Simulation summary

Ge3Sn6C in R3m, #160 was studied in PET-OMAD-S (machine-learned potential) (remark: without LO-TO splitting), where its top zone-centre optical mode equals 514 1/cm.
Within DFT-r2SCAN, LiBa4CuC2O10 in I-42m (+1.5% uniaxial strain along [100], other dimensions held) (remark: without LO-TO splitting) is found to have a top zone-centre optical mode of 1453 1/cm.
Within HISS, MoSi2-type Cr2Al (+1.6% equibiaxial strain in (110), other strain components zero) (remark: without LO-TO splitting) is found to have a top zone-centre optical mode of 447 1/cm.
HfZrCN in I41md was studied in DFT-PBEsol (remark: without LO-TO splitting), where its top zone-centre optical mode equals 596 1/cm.
Within DFT-PBEsol, BaNi3Ag2 in P6/mmm, #191 (fixed BaPt3Ag2 cell) (remark: without LO-TO splitting) is found to have a top zone-centre optical mode of 166 1/cm.
Within PET-OMat-S (machine-learned potential), Li2NaInCl6 in R3, #146 (-2.4% equibiaxial strain in (10-10), other strain components zero) (remark: without LO-TO splitting) is found to have a top zone-centre optical mode of 284 1/cm.
Within MEAM (force field), L12 FePd3 (P = 10 GPa) (remark: without LO-TO splitting) is found to have a top zone-centre optical mode of 226 1/cm.
Within PBEsol+D3(BJ), CaAu2Ge2 in I4/mmm, #139 (remark: without LO-TO splitting) is found to have a top zone-centre optical mode of 275 1/cm.
Cd2Zn2STe2Se in Pm was studied in PET-OMAD-S (machine-learned potential) (remark: without LO-TO splitting), where its top zone-centre optical mode equals 272 1/cm.
Within DFT-PBEsol, MgScPt in I4mm (on the lattice of MgScNi) (remark: without LO-TO splitting) is found to have a top zone-centre optical mode of 314 1/cm.
Within DFT-r2SCAN, Li2GeSe3 in Imm2 (remark: without LO-TO splitting) is found to have a top zone-centre optical mode of 363 1/cm.
Within vdW-DF-cx, Cs3H2F in P-3m1, #164 (remark: without LO-TO splitting) is found to have a top zone-centre optical mode of 747 1/cm.
cubic boron arsenide in F-43m, #216 (P = 3 GPa) was studied in r2SCAN+D4 (remark: without LO-TO splitting), where its top zone-centre optical mode equals 718 1/cm. Experiment gives BAs (zinc blende, F-43m) at ambient pressure a highest zone-centre phonon of 698 cm⁻¹ (single crystal, 294 K, Raman spectroscopy).
Within DFT-r2SCAN, Sr2AuBiO6 in C2/m, #12 ((010) in-plane biaxial strain of -0.8%) (remark: without LO-TO splitting) is found to have a top zone-centre optical mode of 682 1/cm.
Within BEEF-vdW, WMoNiAl in F-43m, #216 (remark: without LO-TO splitting) is found to have a top zone-centre optical mode of 303 1/cm.
BaRu2Sn2 in I4/mmm, #139 was studied in DFT-HSE06 (remark: without LO-TO splitting), where its top zone-centre optical mode equals 247 1/cm.
TiVGaAl in Pmmm, #47 was studied in DFT-HSE06 (remark: without LO-TO splitting), where its top zone-centre optical mode equals 345 1/cm.
Within rVV10, Cu2TeBr6 in R-3 (+2.4% uniaxial strain along [1-100]) (remark: without LO-TO splitting) is found to have a top zone-centre optical mode of 195 1/cm.
Within DFT-PBEsol, PbO2 in C2/m (+2% uniaxial strain along [010]) (remark: without LO-TO splitting) is found to have a top zone-centre optical mode of 606 1/cm. Measurements on unstrained PbO2 (P42/mnm) find a highest zone-centre phonon of 653 cm⁻¹ (Raman).
HfCo3 in Pm-3m, #221 (fixed HfIr3 cell) was studied in PET-OMat-S (machine-learned potential) (remark: without LO-TO splitting), where its top zone-centre optical mode equals 152 1/cm.
Within DFT-PBEsol, CdBe3S3Se in Pmm2 (remark: without LO-TO splitting) is found to have a top zone-centre optical mode of 610 1/cm.
Within DFT-PBEsol, scandia (Sc2O3) in C2/m, #12 (remark: without LO-TO splitting) is found to have a top zone-centre optical mode of 665 1/cm. In experiments on Sc2O3 (Ia-3), the highest zone-centre phonon is 669 cm⁻¹ (powder, Raman).
Within DFT-r2SCAN, Ba2SeTe in R-3m, #166 (remark: without LO-TO splitting) is found to have a top zone-centre optical mode of 120 1/cm.
Within DFT-PBEsol, GaAl3N3As in P3m1, #156 ((0001) in-plane biaxial strain of -0.8%) (remark: without LO-TO splitting) is found to have a top zone-centre optical mode of 704 1/cm.